- trigonal InGa5Sb6 (space group P3m1), neutral Ga vacancy (site 3 of 5), simulation box of 48 atoms: PBEsol calculated energy of the lowest unoccupied state relative to the highest occupied state 0.000 eV
- monoclinic Ta4Ru5Co (space group C2/m): r2SCAN ΔEf -0.33 eV/atom
- hexagonal ScFe6Ge6 (space group P6/mmm), (10-11) slab, 3.8 Å thick: MACE-MPA-0 (machine-learned potential) (remark: not the ground state) surface energy σ 1.39 J/m^2
- orthorhombic Fe2Pt3Al (space group Cmmm), neutral Al vacancy, simulation box of 36 atoms: r2SCAN highest spin moment of any atom 3.273 μB
- tetragonal YRu2Zn2C (space group P4/mmm), In atom occupying a Zn lattice site, 12.5% In-doped: PBEsol density of electronic states g(E) within roughly 0.4 eV on either side of the Fermi level 0.439 states/eV per atom
- hexagonal NbPtGe (space group P-6m2), (11-20) slab, 10.8 Å thick: MS-PBEl density of electronic states g(E) within roughly 0.2 eV on either side of the Fermi level 0.626 states/eV per atom
- monoclinic InAl3AsSb3 (space group Pm): r²SCAN+rVV10 calculated largest Eg near the Fermi energy 0.572 eV, calculated energy of the lowest unoccupied state relative to the highest occupied state 0.572 eV
- trigonal Mo2STe3 (space group P3m1), neutral Te vacancy (site 3 of 3), 24-site supercell, all Δμ = 0 relative to the elemental phases: rev-vdW-DF2 E_form 2.39 eV
- rhombohedral TiGaF6 (space group R-3): MVS (remark: doubtful: the run may have ended in a false, metastable or unconverged electronic or spin state) density of electronic states g(E) within roughly 0.4 eV on either side of the Fermi level 0.412 states/eV per atom, degree of spin polarisation around EF 99.96 %
- rhombohedral Rh2NiAl4 (space group R-3m), (0001) slab, 6.7 Å thick: HSE06 (remark: doubtful: it includes the strain energy of another functional's geometry) surface energy σ 1.67 J/m^2
- trigonal Nb3MoCu2Al6 (space group P3m1): r2SCAN cell volume per atom 14.8 Å3/atom
- 1T-titanium ditelluride (space group P-3m1), Ge atom occupying a Ti lattice site, 11.1% Ge-doped: rVV10 density of electronic states g(E) within roughly 0.4 eV on either side of the Fermi level 0.515 states/eV per atom
- YMnAlS4 (space group Imma), Ga substituting for Al, 1 in 4: PBEsol+DMFT (remark: not the ground state) largest screened d-shell local moment in the paramagnetic phase 4.768 μB, max. d-shell μ_inst 4.793 μB
- ZrMoGe (space group Pnma): WC density of electronic states g(E) within roughly 0.4 eV on either side of the Fermi level 0.497 states/eV per atom
- wolframite-type GaTaO4 (space group P2/c), Na substituting for Ta, 1 in 8: HSE06 calculated largest Eg near the Fermi energy 2.668 eV, calculated energy of the lowest unoccupied state relative to the highest occupied state 0.090 eV, total spin moment per cell 4 μB, highest spin moment of any atom 0.800 μB [experimental value: undoped GaTaO4 (P2/c): band gap 4.61 eV (powder, diffuse reflectance)]
- tetragonal Rh14CuAl (space group P4/mmm), neutral Rh vacancy (site 3 of 5), 32-site supercell, all Δμ = 0 relative to the elemental phases: SevenNet-l3i5 (machine-learned potential) E_form 1.18 eV
- rhombohedral Ca3Ir2Ga (space group R-3c), Si atom occupying a Ga lattice site, substituted fraction x = 1/4: r2SCAN cell parameter a 8.420 Å, length of lattice vector c 14.40 Å, ⟨d⟩ from the doped site to its 2 NNs 2.239 Å, change in average atomic volume -0.218 %
- CeCoGeH, (100)-cut slab, t ≈ 10 Å, outermost Ce atoms replaced with Sm: PBEsol thickness between the outermost atoms 8.174 Å, first-neighbor distance from a substitutional site to the film's host atoms 2.305 Å
- In7FeSe8 (space group Cm), far pair: r²SCAN+D3(BJ) calculated energy of the lowest unoccupied state relative to the highest occupied state 0.000 eV
- orthorhombic PdNiPtSi2 (space group Pmc2_1): r2SCAN mean interatomic distance between platinum and its 13 nearest neighbouring atoms 2.759 Å
- zinc-blende MgSe (space group F-43m), Te substituting for Mg, 1 in 27: PBEsol substitutional energy 3.84 eV
- tetragonal Zr4RhGa (space group I422), (1 0 0) slab, 6.6 Å thick: r²SCAN+D3(BJ)+SOC vacuum work function 3.40 eV
- orthorhombic BaSrNiPtPb6 (space group Amm2): HSE06 cell volume per atom 28.6 Å3/atom
- tetragonal Mg2ZnN2 (space group I4/mmm), (1 1 0) slab, 13.3 Å thick: TASK E_vac − E_CBM 2.53 eV